Compound  Space group  Case  experiment  Theory  Remark  Result
Al1 C3 Ta4  P63/mmc, #194  -  -  r2SCAN  -  net magnetic moment 0.00 μB per atom
ilmenite-type CdTiO3  -  -  formation enthalpy -1231 kJ/mol (298 K, Barin's thermochemical tables)  the RPA on formation and cohesion (on r²SCAN's orbitals)  from hcp Ti  formation energy by the RPA -2.48 eV per atom
α-ZrNI  Pmmn, #59  -  -  r²SCAN+rVV10  -  shear modulus 28 GPa; Young's modulus 69 GPa
LaBi2O4Br  P4/mmm  -  -  GW (G₀W₀@HSE06)  -  calculated band gap 2.70 eV
CaMgZnAs2  P21/m  no spin  -  r2SCAN  -  density 4.22 g/cm³; cohesive energy 3.16 eV/atom
orthorhombic CaZrO3  Pnma  (101) surface  -  r2SCAN  -  surface energy 1.35 J/m²
Li4 S4 Ti1  I-42m, #121  -  -  r2SCAN  -  volume 20.5 Å³ per atom
Al1 Na1 S2  I-42d, #122  -  -  HSE06  -  calculated least direct gap 4.78 eV